Simulation summary

Within DFT (r2SCAN), Ni on the Ge site (Ni(Ge)) in ZrGeO4 (space group I4_1/a, no. 88) (sublattice concentration 1/4) is found to have a lattice constant a of 4.885 Å, a lattice constant c of 10.60 Å, a mean distance from the doped site to its 4 nearest neighbours of 1.823 Å and a change in volume per atom of 0.564 %.

Sc6Sn2O (space group P-3m1) was studied in DFT (r2SCAN), where its lattice constant a equals 6.323 Å and its lattice constant c equals 5.151 Å.

Within DFT (r2SCAN), Cu2La4O (space group I4/mmm, no. 139) is found to have a lattice constant a of 4.992 Å and a lattice constant c of 14.36 Å.

Co on the Si site (Co(Si)) (site 2 of 2) in alpha-SrSiO3 (sublattice concentration 1/6) was studied in DFT (r2SCAN), where its lattice constant a equals 12.35 Å, its lattice constant b equals 7.195 Å, its lattice constant c equals 10.90 Å, its mean distance from the doped site to its 4 nearest neighbours equals 1.777 Å and its change in volume per atom equals 0.639 %.

Within DFT (r2SCAN), Hf3Si (space group Pm-3m, no. 221) is found to have a lattice constant a of 4.253 Å, a density of 12.16 g/cm³, a mean distance to the nearest neighbour of 3.008 Å and a shortest distance between two atoms of 3.008 Å.

Within DFT (r2SCAN), Bi on the Ti site (Bi(Ti)) in L12 Al3Ti (space group Pm-3m, no. 221) (sublattice concentration 1/8) is found to have a lattice constant a of 4.008 Å, a mean distance from the doped site to its 12 nearest neighbours of 2.918 Å and a change in volume per atom of 3.958 %.

Within DFT (r2SCAN), Ge on the Ga site (Ge(Ga)) in GaMg (space group P-6m2, no. 187) (sublattice concentration 1/18) is found to have a lattice constant a of 3.182 Å, a lattice constant c of 4.415 Å, a mean distance from the doped site to its 12 nearest neighbours of 3.012 Å and a change in volume per atom of -0.012 %.

Within DFT (r2SCAN), Al4Ga3N7 (space group C2/m, no. 12) is found to have a lattice constant a of 9.220 Å, a lattice constant b of 4.116 Å and a lattice constant c of 6.515 Å.

S on the O site (S(O)) (site 1 of 2) in Rh2O3 (space group Pbcn, no. 60) (sublattice concentration 1/24) was studied in DFT (r2SCAN), where its lattice constant a equals 7.294 Å, its lattice constant b equals 5.224 Å, its lattice constant c equals 5.448 Å, its mean distance from the doped site to its 4 nearest neighbours equals 2.141 Å and its change in volume per atom equals 2.289 %.

Within hybrid DFT (HSE06), Ga on the Cu site (Ga(Cu)) in wurtz-stannite Cu2MgSiS4 (doped with 12.5% gallium) is found to have a lattice constant a of 7.502 Å, a lattice constant b of 6.651 Å, a lattice constant c of 6.245 Å, a mean distance from the doped site to its 4 nearest neighbours of 2.720 Å and a change in volume per atom of 2.578 %.

Mo on the Ti site (Mo(Ti)) (site 1 of 3) in Co3Ti5 (space group P4/mmm, no. 123) (sublattice concentration 1/20) was studied in DFT (r2SCAN), where its lattice constant a equals 2.996 Å, its lattice constant c equals 12.67 Å, its mean distance from the doped site to its 8 nearest neighbours equals 2.604 Å and its change in volume per atom equals 0.128 %.

Cu2Zr2GeSiAs2 (space group P-4m2, no. 115) was studied in DFT (r2SCAN), where its lattice constant a equals 3.681 Å and its lattice constant c equals 9.693 Å.

When ZrCaO3 (Pnma) is measured, a = 5.761, b = 8.021, c = 5.594 Å (on the paper's own axes). Within DFT (PBEsol), orthorhombic ZrCaO3 is found to have a lattice constant a of 5.745 Å, a lattice constant b of 7.973 Å and a lattice constant c of 5.551 Å.

Within DFT (r2SCAN), As on the Nb site (As(Nb)) in double perovskite NbAlSr2O6 (sublattice concentration 1/4) is found to have a lattice constant a of 7.734 Å, a mean distance from the doped site to its 6 nearest neighbours of 1.859 Å and a change in volume per atom of -2.025 %.

Within HSE06+D3, ordered InTe0.5Se0.5 (space group P-3m1, no. 164) is found to have a lattice constant a of 4.176 Å, a lattice constant c of 17.58 Å, a density of 5.454 g/cm³, a mean distance to the nearest neighbour of 2.738 Å and a mean spacing of the layers of 8.792 Å.

Mo on the Re site (Mo(Re)) in ReO2F3 (space group P2_1/c, no. 14) (sublattice concentration 1/8) was studied in r2SCAN+rVV10, where its lattice constant a equals 5.367 Å, its lattice constant b equals 4.852 Å, its lattice constant c equals 12.31 Å, its mean distance from the doped site to its 4 nearest neighbours equals 1.796 Å and its change in volume per atom equals 0.587 %.

Within DFT (r2SCAN), Co2HfSi2 (space group I4/mmm) is found to have a lattice constant a of 3.699 Å and a lattice constant c of 9.550 Å.

Within DFT (r2SCAN), Pd substituting for In in antiperovskite Sc3InN (space group Pm-3m) (14.3% Pd) is found to have a lattice constant a of 4.453 Å, a mean distance from the doped site to its 12 nearest neighbours of 3.084 Å and a change in volume per atom of -0.686 %.

Br on the Te site (Br(Te)) in CdAg2SiS3Te (space group Cm, no. 8) (sublattice concentration 1/4) was studied in DFT (r2SCAN), where its lattice constant a equals 8.308 Å, its lattice constant b equals 8.037 Å, its lattice constant c equals 7.059 Å, its mean distance from the doped site to its 4 nearest neighbours equals 2.942 Å and its change in volume per atom equals 0.510 %.

Within DFT (r2SCAN), O substituting for F in Cs2NaTlF6 (space group Fm-3m) (4.17% O) is found to have a lattice constant a of 9.003 Å, a mean distance from the doped site to its 2 nearest neighbours of 2.285 Å and a change in volume per atom of 0.359 %.

Zn5Mg2Te7 (space group Imm2, no. 44) was studied in DFT (r2SCAN), where its lattice constant a equals 4.383 Å, its lattice constant b equals 30.78 Å and its lattice constant c equals 6.229 Å.

Experiment gives AgAlS2 (I-42d) a = 5.707, c = 10.28 Å (chalcopyrite, 298 K). Within DFT (r2SCAN), chalcopyrite AgAlS2 (space group I-42d) is found to have a lattice constant a of 5.731 Å and a lattice constant c of 10.34 Å.

Zr substituting for Nb in NbS (space group P-3m1) (1 in 18) was studied in DFT (r2SCAN), where its lattice constant a equals 3.304 Å, its lattice constant c equals 6.654 Å, its mean distance from the doped site to its 6 nearest neighbours equals 2.554 Å and its change in volume per atom equals 0.756 %.

Au on the Pt site (Au(Pt)) (site 3 of 3) in Pt4TaY2Ge3 (space group C222, no. 21) (sublattice concentration 1/12) was studied in DFT (r2SCAN), where its lattice constant a equals 5.872 Å, its lattice constant b equals 5.898 Å, its lattice constant c equals 10.86 Å, its mean distance from the doped site to its 5 nearest neighbours equals 2.603 Å and its change in volume per atom equals 0.546 %.

Within DFT (PBEsol), Co3Fe2 (space group P-6m2, no. 187) (remark: doubtful) is found to have a lattice constant a of 2.447 Å and a lattice constant c of 19.62 Å.

Y on the Sn site (Y(Sn)) in Cu3Au-type SnNi3 (sublattice concentration 1/8) was studied in DFT (r2SCAN), where its lattice constant a equals 3.704 Å, its mean distance from the doped site to its 12 nearest neighbours equals 2.679 Å and its change in volume per atom equals 1.325 %.

In substituting for Si in Ni7Si (space group Fm-3m) (1 in 4) was studied in DFT (PBEsol), where its lattice constant a equals 6.983 Å, its mean distance from the doped site to its 12 nearest neighbours equals 2.564 Å and its change in volume per atom equals 2.592 %.

Within DFT (r2SCAN), As on the Ge site (As(Ge)) in Au2CaGe2 (space group I4/mmm, no. 139) (sublattice concentration 1/10) is found to have a lattice constant a of 4.440 Å, a lattice constant c of 10.42 Å, a mean distance from the doped site to its 5 nearest neighbours of 2.705 Å and a change in volume per atom of 0.425 %.

Sc on the Mg site (Sc(Mg)) in RuMgCaH6 (space group F-43m, no. 216) (sublattice concentration 1/8) was studied in DFT (r2SCAN), where its lattice constant a equals 6.909 Å, its mean distance from the doped site to its 12 nearest neighbours equals 2.363 Å and its change in volume per atom equals 0.165 %.

In2CdS2Se2 (space group C2, no. 5) was studied in hybrid DFT (HSE06), where its lattice constant a equals 8.209 Å, its lattice constant b equals 11.41 Å and its lattice constant c equals 5.835 Å.

Ti substituting for Fe (next to 4 Fe and 4 Si) in Fe3Si (space group Fm-3m) (1 in 24) was studied in DFT (r2SCAN) (remark: doubtful), where its lattice constant a equals 5.658 Å, its mean distance from the doped site to its 8 nearest neighbours equals 2.541 Å and its change in volume per atom equals 1.967 %.

Within DFT (r2SCAN), ZnHgMg2Te4 (space group P3m1, no. 156) is found to have a lattice constant a of 4.523 Å and a lattice constant c of 14.86 Å.